First-principles data

- rhombohedral BaTiO3 in R3m: HSE06 hybrid DFT calculated widest gap in the density of states around E_F 4.078 eV, calculated occupied-unoccupied gap 4.078 eV; vs experiment: BaTiO3 (P4mm): band gap 3.2 eV
- calcium zirconium oxide (010) in Cmcm, #63, d_slab = 10.3 Å: DFT (PBEsol) EA 1.3 eV
- UCrO4 (001) in P2_1/c, #14, d_slab = 5.3 Å: DFT (PBEsol) γ_surf 1.0 J m⁻²
- KAgZrF6 in P312, #149: DFT (PBEsol) isotropic shear modulus μ (Hill approximation) 7.54 GPa, E_VRH 20.28 GPa, elastic stiffness c11 41.63 GPa, elastic stiffness c12 28.82 GPa